Calculated properties

* rhombohedral Fe2Ni5 [R-3m]: MACE-MPA-0 (machine-learned potential) (remark: without LO-TO splitting) maximum zone-center phonon frequency (no LO-TO splitting) 285 cm⁻¹
* Mg2SSe [P3m1]: DFT-LDA cell volume per atom 24 Å^3/atom
* Fe2MnPd3Ni2 [Amm2]: vdW-DF2 (remark: not the ground state) net spin moment 1.6 Bohr magnetons per atom
* monoclinic TiSn3Se8 [C2/m], under biaxial strain of +1% in the (100) plane: PBE+D3(BJ) (remark: doubtful) mean density of states in a window of roughly ±0.4 eV centred on E_F 0.284 states/eV per atom
* fcc Ni: r2SCAN meta-GGA net spin moment 0.7 Bohr magnetons per atom [experiment: saturation moment per atom = 0.6 μB (fcc)]
* tetragonal Sr2HfZrO6 [I4/m], under biaxial strain of +1.6% in the (001) plane: DFT-LDA (remark: doubtful) hole conductivity effective mass (directional harmonic mean) 2.342 m_e
* CuHg3S4 [Pmm2], -2% biaxial strain in the (010) plane: DFT (PBEsol) mean density of states in a window of roughly ±0.2 eV centred on E_F 0.383 states/eV per atom, E_strain 5.431 meV per atom, avg. in-plane stress (+ = tension) -1.821 GPa
* delafossite AgTaN2 [R-3m]: r2SCAN meta-GGA electron effective mass m* 0.37 m_e
* orthorhombic InAl11 [Amm2]: PET-OMat-S (machine-learned potential) compression modulus 67 GPa
* orthorhombic LaMnCu [Imma]: LDA (VWN) (remark: not the ground state) net spin moment 0.8 Bohr magnetons per atom
* ordered W0.5Mo0.5O3, sheet: DFT (PBEsol) (remark: doubtful: it includes the strain energy of another functional's geometry) ΔE_f -2.0 eV per atom
* monoclinic ordered Ge0.75Si0.25 [P2/m]: r2SCAN meta-GGA (remark: without LO-TO splitting) maximum zone-center phonon frequency (no LO-TO splitting) 461 cm⁻¹
* RbGe2AsBr2 [P-6m2]: PET-OMat-S (machine-learned potential) (remark: without LO-TO splitting) maximum zone-center phonon frequency (no LO-TO splitting) 205 cm⁻¹
* wurtzite InAs [P63mc]: DFT (PBE) (remark: doubtful) Voigt–Reuss–Hill shear modulus 24.27 GPa, E_VRH 62.51 GPa, elastic constant C11 83.69 GPa, elastic constant C12 37.35 GPa, elastic constant C13 25.09 GPa, elastic constant C33 99.14 GPa [experiment: InAs (F-43m): shear modulus = 28 GPa, Young's modulus = 74 GPa]
* simple cubic Bi [Pm-3m]: SevenNet-l3i5 (machine-learned potential) Voigt–Reuss–Hill shear modulus 11.98 GPa, E_VRH 33.32 GPa, elastic constant C11 93.39 GPa, elastic constant C12 29.05 GPa, elastic constant C44 5.28 GPa, Poisson's ratio (Voigt–Reuss–Hill average) 0.390 [experiment: Bi (R-3m): Poisson's ratio = 0.33 (polycrystal, 295 K); Bi (rhombohedral, R-3m): shear modulus = 12.5 GPa, Young's modulus = 31.9 GPa]
* monoclinic InGaAl2N4 [Pm], +2.4% biaxial (010) strain at constant perpendicular cell length: DFT (PBE) calculated minimum direct band gap 1.430 eV
* rhombohedral InAlO3 [R3c]: DFT (PBEsol) cell volume per atom 10 Å^3/atom
* hexagonal TiWAl [P-6m2]: DFT (PBEsol) cell volume per atom 16 Å^3/atom
* rhombohedral ordered Mg0.5Cd0.5Te [R3m], under biaxial strain of +1.5% in the (0001) plane: DFT (PBEsol) cell volume per atom 34 Å^3/atom
* LaYAlGaO6 [R3], -3% biaxial strain in the (0001) plane: DFT (PBE) strain along the (0001) plane normal 2.007 %
* orthorhombic HfCrTiN3 [Imm2]: r2SCAN meta-GGA (remark: doubtful: it includes the strain energy of another functional's geometry) ΔE_f -1.6 eV per atom
* orthorhombic YNbO4 [Cmmm], at 1.5 GPa: MACE-MPA-0 (machine-learned potential) min. optical phonon freq. at Γ (imag. as negative) -201.3 cm⁻¹
* rhombohedral WSiC2 [R3m]: DFT (PBE) cell volume per atom 12 Å^3/atom
* Ag2Sb [R-3m]: DFT (PBEsol) basal-plane resistivity scaling figure of merit (ρ_0λ) 9.548 10⁻¹⁶ Ω m², product of resistivity and electron mean free path along the c direction 14.72 10⁻¹⁶ Ω m²